DFT results

crystal; symmetry; case; functional; remark; result; experiment
Na2NbNO6; R32; under 2.5 GPa pressure; PBEsol; -; "cell parameter a 5.437 Å; lattice parameter c 15.32 Å; theoretical density 3.161 g cm⁻³; mean NN distance 1.664 Å; minimum first-shell distance around Na 2.221 Å; maximum first-shell bond length around sodium 2.221 Å"; -
PdPtTe2; Pmmm; +3% uniaxial strain along [001]; PBEsol; -; "cell parameter a 3.917 Å; cell parameter along the b axis 3.868 Å; theoretical density 8.747 g cm⁻³; mean NN distance 2.610 Å; minimum first-shell distance around Pd 2.620 Å; maximum first-shell bond length around palladium 2.620 Å"; -
Fe2PtNi; Cmmm; under biaxial strain of +1.5% in the (010) plane; PBEsol; -; "cell parameter a 5.202 Å; cell parameter along the b axis 7.202 Å; lattice parameter c 2.647 Å; theoretical density 12.24 g cm⁻³; mean NN distance 2.586 Å; minimum first-shell distance around Fe 2.586 Å"; -
double perovskite LiLa2RuO6; -; ε_[010] = +1.5%, uniaxial; PBE; not the ground state; "cell parameter a 5.540 Å; cell parameter along the b axis 5.866 Å; lattice parameter c 9.574 Å; theoretical density 6.290 g cm⁻³; mean NN distance 2.072 Å; minimum first-shell distance around Ru 1.968 Å"; LiLa2RuO6 (P21/c): a = 5.556, b = 5.598 Å (powder, 300 K, neutron diffraction, on the paper's own axes)
GaAl2BN4; P3m1; -; PBEsol; -; "cell parameter a 3.004 Å; lattice parameter c 9.806 Å; theoretical density 4.128 g cm⁻³; mean NN distance 1.770 Å"; -
ordered W0.5Mo0.5Si2; P2; under biaxial strain of +1% in the (001) plane; PBEsol; -; "cell parameter a 4.626 Å; cell parameter along the b axis 6.660 Å; lattice parameter c 7.896 Å; theoretical density 8.030 g cm⁻³; mean NN distance 2.575 Å; minimum first-shell distance around Si 2.565 Å"; -
Ga2NAs; Cm; -0.5% biaxial strain in the (001) plane; r2SCAN; -; "cell parameter a 13.32 Å; cell parameter along the b axis 3.572 Å; lattice parameter c 8.612 Å; theoretical density 5.765 g cm⁻³; mean NN distance 2.118 Å; minimum first-shell distance around Ga 1.939 Å"; -
Li2GaBC2; P-6m2; -; PBEsol; -; "cell parameter a 3.110 Å; lattice parameter c 7.250 Å; theoretical density 3.239 g cm⁻³; mean NN distance 2.007 Å"; -
Li2SrNb2O7; I4/mmm; under biaxial strain of -1% in the (001) plane; PBEsol; -; "cell parameter a 3.909 Å; lattice parameter c 18.25 Å; theoretical density 4.755 g cm⁻³; mean NN distance 2.022 Å; minimum first-shell distance around Sr 2.722 Å; maximum first-shell bond length around strontium 2.764 Å"; unstrained Li2SrNb2O7 (I4/mmm): a = 3.958, c = 18.011 Å (diffraction)
ordered MoSe1.75Te0.25; Pm; -; PBE+D3(BJ); -; "cell parameter a 5.713 Å; cell parameter along the b axis 3.301 Å; lattice parameter c 12.87 Å; theoretical density 7.279 g cm⁻³; mean NN distance 2.541 Å; β (conventional cell) 90.02 °"; -
fcc CoH; -; -; PBEsol; -; "cell parameter a 3.652 Å; theoretical density 8.171 g cm⁻³; mean NN distance 1.826 Å"; a = 3.712 Å (powder, 95 K, neutron diffraction)
MgInAlO4; R3m; under 1.5 GPa pressure; PBEsol; -; "cell parameter a 3.276 Å; lattice parameter c 25.10 Å; theoretical density 4.916 g cm⁻³; mean NN distance 1.938 Å; minimum first-shell distance around Mg 1.955 Å; maximum first-shell bond length around magnesium 1.980 Å"; -